First-principles data

YScO3 (Pnma) (+1.5% biaxial strain in the (001) plane) was studied in DFT (PBE), where its computed smallest direct gap equals 4.458 eV.

Within DFT (r2SCAN), HfSiO4 (P-42_1m, tetragonal) is found to have a computed smallest direct gap of 3.692 eV.

HfZrTi2O8 (I-4, tetragonal) was studied in DFT (PBEsol), where its computed smallest direct gap equals 3.312 eV.

β-Sn3N4 (relaxed from P63/m) was studied in HSEsol, where its computed smallest direct gap equals 1.296 eV. Experimentally, Sn3N4 (γ, spinel, Fd-3m) has a band gap of 1.55 eV.

Within HSE06@PBE, SnGeSi4N8 (Pm, monoclinic) (-1.2% uniaxial deformation along [100]) is found to have a computed smallest direct gap of 4.178 eV.

GaSc3O6 (R3, rhombohedral) was studied in PBE0, where its computed smallest direct gap equals 7.023 eV.

Within DFT (PBE), ordered Si2.5Ge0.5C2 (I-4, tetragonal) is found to have a computed smallest direct gap of 1.048 eV.

Within hybrid DFT (HSE06), InGaPAs (P-4m2) is found to have a computed smallest direct gap of 0.999 eV.

Ti2SnO6 (C222) was studied in GW (G0W0@PBEsol), where its computed smallest direct gap equals 5.574 eV.

3R-MoS2 (+3.6% axial strain along [11-20] at fixed cross-section) was studied in HSE06@PBE, where its computed smallest direct gap equals 2.030 eV.

ordered Sn0.25Si0.75C (P3m1, trigonal) (biaxial ε∥ = +2%, (0001) plane) was studied in vdW-DF-cx, where its computed smallest direct gap equals 2.547 eV.

Within rVV10, Y3In5N8 (Cmm2, orthorhombic) (biaxial ε∥ = -2.4%, (001) plane) is found to have a computed smallest direct gap of 1.405 eV.

Within HSE06@PBE, Ag2Li2Ta3NbO12 (R3, rhombohedral) is found to have a computed smallest direct gap of 4.076 eV.

2H-WSe2 (+3% biaxial strain parallel to (0001), zero out-of-plane strain) was studied in GFN1-xTB (tight binding), where its computed smallest direct gap equals 1.576 eV. When unstrained WSe2 (2H, P63/mmc) is measured, the smallest direct gap is 1.73 eV.

SnHf2SiO8 (Imm2, orthorhombic) was studied in HSE06@PBE, where its computed smallest direct gap equals 4.369 eV.

SnPbO2 (P4mm, tetragonal) was studied in r²SCAN+rVV10, where its computed smallest direct gap equals 2.049 eV.

cubic perovskite PbSnO3 was studied in hybrid DFT (HSE06), where its computed smallest direct gap equals 3.902 eV. When PbSnO3 (Fd-3m) is measured, the band gap is 2.8 eV (powder, UV-vis diffuse reflectance).

Ba2InSbSe5 (Cmc2_1, orthorhombic) was studied in PBE+D3, where its computed smallest direct gap equals 1.313 eV.

Within r²SCAN+rVV10, hexagonal InN (remark: doubtful: the gap is so narrow that the bands may be crossed or inverted) is found to have a computed smallest direct gap of 0.046 eV. In experiments on it, the band gap is 0.7 eV (wurtzite, 298 K, approximate).

ordered Ge0.3Si0.7 (R3m, rhombohedral) (biaxial ε∥ = +1.6%, (010) plane) was studied in GW (G0W0@PBE), where its computed smallest direct gap equals 1.499 eV.

Within HSE06@PBE, β-quartz SiO2 is found to have a computed smallest direct gap of 7.573 eV. Experiment gives SiO2 (P42/mnm) an optical gap of 8.75 eV (single crystal, 290 K, optical absorption threshold).

SrSnHfZrO6 (R3m, rhombohedral) was studied in SCAN, where its computed smallest direct gap equals 3.835 eV.

Within LAK, a sheet of GeSe (+1.6% uniaxial strain in its plane, at right angles to a shortest lattice vector) is found to have a computed smallest direct gap of 2.787 eV.

Within HSE06@PBE, ordered Cs0.5Rb0.5F (P4/mmm, tetragonal) is found to have a computed smallest direct gap of 7.145 eV.

Within optB88-vdW, In3GaSe3S (P3m1, trigonal) (shear strain of +4.5% between the [1-100] and [0001] directions) is found to have a computed smallest direct gap of 0.495 eV.

W3MoS8 (P-6m2) was studied in hybrid DFT (HSE06), where its computed smallest direct gap equals 1.957 eV. In the lab, Mo0.25W0.75S2 (alloy, P63/mmc) shows a band gap of 2.27 eV (1 layer, 300 K, scanning tunnelling spectroscopy).

Within GW (G0W0@PBE), cinnabar HgTe (remark: doubtful: the result may have an error that comes from the set-up or the analysis) is found to have a computed smallest direct gap of 1.217 eV. Experimentally, HgTe (F-43m) has a band gap of 0 eV (a semimetal, at an unstated temperature).

rhombohedral Sb2Se3 was studied in r²SCAN+rVV10 (remark: doubtful: the gap is so narrow that the bands may be crossed or inverted), where its computed smallest direct gap equals 0.139 eV. In experiments on Sb2Se3 (Pnma), the smallest direct gap is 1.22 eV.

3R-MoSSe (R3m) was studied in PBE0@PBE, where its computed smallest direct gap equals 2.879 eV.

CsLaAl2As2 (Pm, monoclinic) was studied in DFT (PBE), where its computed smallest direct gap equals 0.396 eV.

Within HSE06@PBE, CaZn3O4 (Amm2, orthorhombic) (biaxial ε∥ = +1%, (010) plane) is found to have a computed smallest direct gap of 2.803 eV.

O3-NaCoO2 (R-3m) (at 5 GPa) was studied in LDA (VWN), where its computed smallest direct gap equals 0.812 eV.